| crystal | space group | method | volume [Å³ per atom] | measured |
|---|---|---|---|---|
| Cu6Zn | R-3m | PET-MAD-S 1.6 (machine-learned potential) | 11.8 | - |
| scandium aluminate | R-3, rhombohedral | MACE-MPA-0+D3(BJ) (machine-learned potential) | 10.1 | ScAlO3 (Pnma): volume = 9.30 Å³/atom (diffraction) |
| PtPdSi2 (platinum palladium silicide) | Pmc21, orthorhombic | DFT-PBEsol | 14.7 | - |
| Ga2AlAs3 (gallium aluminum arsenide) | Imm2, orthorhombic | r²SCAN+D3(BJ)-ATM | 22.5 | - |
| lithium fluoride | Fm-3m, cubic | PET-OMAD-S (machine-learned potential) | 8.0 | volume = 8.17 Å³/atom (diffraction) |
| kieserite-type H2MgO5Se | - | DFT-PBE | 11.3 | - |
| aluminum antimonide | R-3m, rhombohedral | optB88-vdW | 26.3 | AlSb (F-43m): volume = 28.86 Å³/atom (diffraction) |
| NaLi2Rh3O6 (sodium lithium rhodium oxide) | C2/m, monoclinic | DFT-PBEsol | 9.8 | - |
| GeSi3O8 | P2/m | PBE+D3 | 8.4 | - |
| ClILi2 | R-3m, rhombohedral | RPBE | 23.8 | - |
| CdZn4S5 (cadmium zinc sulfide) | I-4m2, tetragonal | PET-OMAD-S (machine-learned potential) | 20.2 | - |
| ZrTiO4 | I41md | MACE-MPA-0 (machine-learned potential) | 12.0 | - |
| Mg3As2P4 | P-43m | PET-MAD-S 1.6 (machine-learned potential) | 22.0 | - |
| titanium dioxide | P3121, trigonal | rigid-ion Morse (force field) | 19.2 | TiO2 (P42/mnm): volume = 10.39 Å³/atom (300 K, diffraction) |
| InGaAl2S6 (indium gallium aluminum sulfide) | R3, rhombohedral | DFT-PBE | 19.1 | - |
| neodymium nitride | Fm-3m, cubic | PET-OMat-S (machine-learned potential) | 17.2 | volume = 17.18 Å³/atom (diffraction) |